Simulation summary

| Compound | Space group | System | Method | Remark | Result | measured |
|---|---|---|---|---|---|---|
| Tl | P63/mmc | +1% biaxial strain in the (0001) plane | r²SCAN | - | density of states within about 0.2 eV of the Fermi level 0.415 states/eV per atom; mean Fermi velocity 11.11 10⁵ m/s; mean in-plane stress, positive in tension 0.514 GPa | - |
| trigonal ScYAlN3 | P3m1 | - | MS2 | - | mean electron effective mass 0.30 m_e | - |
| CdZn4S5 | R3m | - | WC | - | mean electron effective mass 0.15 m_e | - |
| cassiterite (tin(IV) oxide) | - | -1% biaxial strain in the (001) plane | PBE+D3 | - | energy relative to the unstrained cell 2.109 meV/atom; mean in-plane stress, positive in tension -2.695 GPa | - |
| CuPt-ordered Ga2PAs | - | - | GW (G0W0 from PBE) | - | calculated band gap 1.8 eV | Ga2PAs (alloy, F-43m): band gap 2.0 eV (300 K) |
| TiOCl | - | sheet, -1.2% biaxial strain in its plane | PBEsol | - | density of states within about 0.2 eV of the Fermi level 0.476 states/eV per atom; energy relative to the unstrained cell 3.433 meV/atom; mean in-plane stress, positive in tension -1.834 N/m | - |
| tetragonal RuFe2Co | P4/mmm | - | SevenNet-0 (machine-learned potential) | doubtful: it relaxed to a cell whose proportions differ from the given one's by over 8% | formation energy 0.0 eV/atom | - |
| TiS2 (titanium disulphide) | - | nanosheet | PBEsol | - | lowest optical phonon at the zone centre (negative if imaginary) 159.8 cm⁻¹ | - |
| cubic Co3NiSi8 | Pm-3m | +2% uniaxial strain along [110] | PET-OMat-S (machine-learned potential) | - | volume 13 Å³/atom | - |
| tetragonal K2NiO2 | I4/mmm | - | TASK | - | largest spin moment on one atom 1.431 μB | - |
| tetragonal HfTiN2 | P4/mmm | - | PET-MAD-S 1.6 (machine-learned potential) | - | volume 11 Å³/atom | - |
| MoS2 (moly disulfide) | - | nanosheet, +1.6% uniaxial strain in its plane, at right angles to a shortest lattice vector | REBO (force field) | - | energy relative to the unstrained cell 3.231 meV/atom; uniaxial stress, positive in tension 2.234 N/m | - |
| trigonal GaAlNP | P3m1 | -3% biaxial strain in the (10-10) plane | PBEsol | without LO-TO splitting | highest zone-center phonon frequency 705 cm-1 | - |
| rhombohedral TaS2 (tantalum disulphide) | R-3m | - | PBE+D3(BJ) | - | formation energy -1.1 eV/atom | TaS2 (P63/mmc): formation enthalpy -354 kJ/mol (powder, Kubaschewski's thermochemical tables) |
| ZrHf2C2Si | P3m1 | - | r²SCAN | - | density of states within about 0.2 eV of the Fermi level 0.246 states/eV per atom | - |
| tetragonal Ba2ScNbO6 | P4/mmm | +1% uniaxial strain along [110] | B3LYP | - | calculated band gap 2.1 eV | - |
| tetragonal Na5AuO2S | P4/mmm | - | PBE0@PBE | - | calculated smallest direct gap 4.248 eV | - |
| wolframite-type magnesium wolframate | - | -3% biaxial strain in the (010) plane | PBEsol | - | energy relative to the unstrained cell 17.82 meV/atom; mean in-plane stress, positive in tension -8.616 GPa | - |
| CuInO2 | P4mm | - | PBE | - | volume 13 Å³/atom | CuInO2 (R-3m): volume 13.60 Å³/atom (diffraction) |
| tetragonal Sc2V2IrCu | P4/mmm | - | WC | - | density of states within about 0.2 eV of the Fermi level 0.810 states/eV per atom | - |
| rutile (titanium(IV) oxide) | - | -0.8% uniaxial strain along [001] | PBE+D3(BJ)-ATM | doubtful | mean electron effective mass 0.84 m_e | unstrained TiO2 (anatase, I41/amd): electron mass 1 m_e (single crystal) |
| Mg2CdZn3O6 | P3m1 | +2% biaxial strain in the (0001) plane | HSE06@PBE | - | calculated smallest direct gap 1.950 eV | - |
| monoclinic InAl3N4 | Cm | - | PBE+D3(BJ) | - | volume 12 Å³/atom | - |
| monoclinic Fe3CoNi8 | P2/m | -1.5% biaxial strain in the (010) plane | MACE-MPA-0 (machine-learned potential) | - | volume 11 Å³/atom | - |